First-principles data

HSE06 predicts that trigonal ZrHfNbN3 (P3m1) (-0.75% equibiaxial strain in (0001)) (remark: without LO-TO splitting) has a highest Γ-point phonon frequency of 561 cm-1. HSE06+D3 predicts that rhombohedral In2PbBr6 (R3) (remark: without LO-TO splitting) has a highest Γ-point phonon frequency of 230 cm-1. PBEsol predicts that monoclinic Cd2Zn (C2/m) (with the lattice vectors of Au2Zn) (remark: without LO-TO splitting) has a highest Γ-point phonon frequency of 190 cm-1. r2SCAN predicts that tetragonal Cd2GeS4 (I-4) (remark: without LO-TO splitting) has a highest Γ-point phonon frequency of 383 cm-1. HSE06 predicts that cubic Ni7Cu (Fm-3m) (with the lattice vectors of Pd7Cu) (remark: without LO-TO splitting) has a highest Γ-point phonon frequency of 147 cm-1. PET-MAD-S 1.6 (machine-learned potential) predicts that tetragonal SrCaCd (P4/nmm) (remark: without LO-TO splitting) has a highest Γ-point phonon frequency of 203 cm-1. PBEsol predicts that cubic HfRuRhAl (F-43m) (remark: without LO-TO splitting) has a highest Γ-point phonon frequency of 285 cm-1. r2SCAN predicts that BeCuF4 (P21/c) (remark: without LO-TO splitting) has a highest Γ-point phonon frequency of 706 cm-1. GFN1-xTB (tight binding) gives cubic TiRh7 (Fm-3m) (+3% biaxial strain in (001), no Poisson relaxation) (remark: without LO-TO splitting) a highest Γ-point phonon frequency of 193 cm-1. r2SCAN+D3(BJ) predicts that monoclinic HfSnS3Se (Pm) (remark: without LO-TO splitting) has a highest Γ-point phonon frequency of 327 cm-1. PBEsol gives tetragonal LiAl3As2Se2 (P-4m2) (remark: without LO-TO splitting) a highest Γ-point phonon frequency of 403 cm-1. r2SCAN gives monoclinic Ti4CO (P2/m) (remark: without LO-TO splitting) a highest Γ-point phonon frequency of 645 cm-1. PET-MAD-S 1.6 (machine-learned potential) gives triclinic Li2ZnGeTe2Se2 (P1) (remark: without LO-TO splitting) a highest Γ-point phonon frequency of 358 cm-1. r2SCAN predicts that tetragonal ZrMoN (P4/nmm) (at p = 4 GPa) (remark: without LO-TO splitting) has a highest Γ-point phonon frequency of 568 cm-1. PBEsol gives hexagonal VPdGe (P-62m) (remark: not the ground state; without LO-TO splitting) a highest Γ-point phonon frequency of 279 cm-1. HSE06+D3 gives H (P63/mmc) (remark: without LO-TO splitting) a highest Γ-point phonon frequency of 4382 cm-1. SG4 gives orthorhombic In2Al2N3As (Cmm2) (remark: without LO-TO splitting) a highest Γ-point phonon frequency of 615 cm-1. PET-OMat-S (machine-learned potential) gives hexagonal CaNi3Al2 (P6/mmm) (remark: without LO-TO splitting) a highest Γ-point phonon frequency of 380 cm-1. PBEsol predicts that tetragonal NiAu2Zn (P4mm) (remark: without LO-TO splitting) has a highest Γ-point phonon frequency of 224 cm-1. PET-OMAD-S (machine-learned potential) gives orthorhombic In4AlP4Sb (Imm2) (+1.5% [010] uniaxial strain, lateral dimensions fixed) (remark: without LO-TO splitting) a highest Γ-point phonon frequency of 382 cm-1. PBEsol predicts that tetragonal TiNbWAl (P4mm) (at p = 5 GPa) (remark: without LO-TO splitting) has a highest Γ-point phonon frequency of 326 cm-1. HISS gives trigonal KScS2 (P-3m1) (remark: without LO-TO splitting) a highest Γ-point phonon frequency of 361 cm-1. r2SCAN predicts that trigonal NaBaLaBr6 (P3) (remark: without LO-TO splitting) has a highest Γ-point phonon frequency of 143 cm-1. rVV10+SOC predicts that tetragonal CuAl (P4/mmm) (remark: without LO-TO splitting) has a highest Γ-point phonon frequency of 241 cm-1. SevenNet-l3i5 (machine-learned potential) gives MgScCu4 (F-43m) (+2% uniaxial strain along [111]) (remark: without LO-TO splitting) a highest Γ-point phonon frequency of 301 cm-1. rVV10 gives orthorhombic AuS2Cl (C222_1) (with the lattice vectors of AuS2Br) (remark: without LO-TO splitting) a highest Γ-point phonon frequency of 599 cm-1. PBEsol gives wurtzite aluminum nitride (P6_3mc) (-2.4% equibiaxial strain in (10-10)) (remark: without LO-TO splitting) a highest Γ-point phonon frequency of 743 cm-1. Experiment gives AlN (F-43m) a highest zone-centre phonon of 646 cm⁻¹ (film, infrared spectroscopic ellipsometry). PET-OMAD-S (machine-learned potential) gives tetragonal BaMoSe4 (I4_1/a) (remark: without LO-TO splitting) a highest Γ-point phonon frequency of 358 cm-1. MACE-MPA-0 (machine-learned potential) predicts that hexagonal dinickel boride (P-62m) (remark: without LO-TO splitting) has a highest Γ-point phonon frequency of 518 cm-1. BEEF-vdW predicts that cubic TaNi2Al (Fm-3m) (remark: without LO-TO splitting) has a highest Γ-point phonon frequency of 292 cm-1. LDA predicts that fluorite-type PtSn2 (remark: without LO-TO splitting) has a highest Γ-point phonon frequency of 148 cm-1. PET-OMat-S (machine-learned potential) predicts that Hf4Mn (I4/m) (remark: without LO-TO splitting) has a highest Γ-point phonon frequency of 182 cm-1.